Computed values

We ran hybrid DFT (HSE06) on CsYSiS4 (P212121) and found that its theoretical minimum vertical gap between the valence and conduction bands is 3.98 eV. We ran hybrid DFT (HSE06) on Ge2W8Se13S16 (P-1) and found that its theoretical minimum vertical gap between the valence and conduction bands is 0.89 eV. We ran hybrid DFT (HSE06) on Na3Al2H6F3 (P63/m) and found that its theoretical minimum vertical gap between the valence and conduction bands is 5.22 eV. When InAl2F9 (P321) is calculated with hybrid DFT (HSE06), the theoretical minimum vertical gap between the valence and conduction bands is 8.01 eV. When Sc3MoN4 (P2/c) is calculated with hybrid DFT (HSE06), the theoretical minimum vertical gap between the valence and conduction bands is 1.43 eV. We ran hybrid DFT (HSE06) on LiCu2B3S6 (I-42d, no. 122) and found that its theoretical minimum vertical gap between the valence and conduction bands is 2.80 eV. When RbBa3TaO6 (R-3c) is calculated with r2SCAN0, the theoretical minimum vertical gap between the valence and conduction bands is 6.13 eV, the ρ_calc is 6.61 g/cm^3 and the formation energy with respect to competing phases is -4 meV atom⁻¹. We ran hybrid DFT (HSE06) on CsTaO3 (Fd-3m, no. 227) and found that its theoretical minimum vertical gap between the valence and conduction bands is 4.59 eV. We ran DFT (r2SCAN) on KVO3 (Pbcm, no. 57) and found that its theoretical minimum vertical gap between the valence and conduction bands is 3.45 eV. In experiments on it, the band gap is 3.1 eV (powder, 295 K, diffuse reflectance). We ran hybrid DFT (HSE06) on Rb4AsBr3 (P21, no. 4) and found that its theoretical minimum vertical gap between the valence and conduction bands is 1.34 eV. When double perovskite La2CuRhO6 is calculated with r2SCANh, the theoretical minimum vertical gap between the valence and conduction bands is 0.95 eV, the theoretical E_gap with SO coupling is 0.63 eV and the ρ_calc is 7.43 g/cm^3. We ran hybrid DFT (HSE06) on ordered Ge0.5Si0.5O2 (C2221, no. 20) and found that its theoretical minimum vertical gap between the valence and conduction bands is 6.43 eV. When Mg3ZnN2F2 (Imm2, no. 44) is calculated with hybrid DFT (HSE06), the theoretical minimum vertical gap between the valence and conduction bands is 2.98 eV. When NaCa3SbO6 (R-3c, no. 167) is calculated with hybrid DFT (HSE06), the theoretical minimum vertical gap between the valence and conduction bands is 5.40 eV. We ran hybrid DFT (HSE06) on BaIn2O4 (Pnma) and found that its theoretical minimum vertical gap between the valence and conduction bands is 3.49 eV and its theoretical E_gap with SO coupling is 3.35 eV. When BaIn2O4 (monoclinic, P21/c) is measured, the band gap is 2.8 eV (powder, diffuse reflectance). We ran hybrid DFT (HSE06) on Na3Be2ZnP3 (Cmcm) and found that its theoretical minimum vertical gap between the valence and conduction bands is 2.34 eV.